Computed values

When Th$_{2}$Au$_{3}$ (space group P4/mbm, #127) is calculated with DFT (r2SCAN), the mean atomic volume is 24.7 Å³ per atom.
As measured, BaAg2GeS4 (I-42m) has a volume of 23.36 Å³/atom (diffraction). We ran r²SCAN+rVV10 on BaAg$_{2}$GeS$_{4}$ (space group I-42m, #121) and found that its mean atomic volume is 23.2 Å³ per atom.
We ran DFT (r2SCAN) on Y$_{7}$Rh$_{3}$ (space group P6$_{3}$mc, #186) and found that its mean atomic volume is 26.0 Å³ per atom.
We ran DFT (r2SCAN) on Sr3W2O9 (space group C2/c) and found that its mean atomic volume is 12.9 Å³ per atom.
We ran DFT (r2SCAN) on HoCr2Ge2C (space group P4/mmm) and found that its mean atomic volume is 14.6 Å³ per atom.
When Ca$_{2}$PdIn$_{8}$ (space group P4/mmm, #123) is calculated with DFT (r2SCAN), the mean atomic volume is 24.4 Å³ per atom.
In the lab, Nd4Sb3 (I-43d) shows a volume of 29.38 Å³/atom (diffraction). When Nd$_{4}$Sb$_{3}$ (space group I-43d, #220) is calculated with r²SCAN+rVV10, the mean atomic volume is 30.2 Å³ per atom.
We ran DFT (r2SCAN) on YCoAl2 (space group Cmcm) and found that its mean atomic volume is 17.6 Å³ per atom.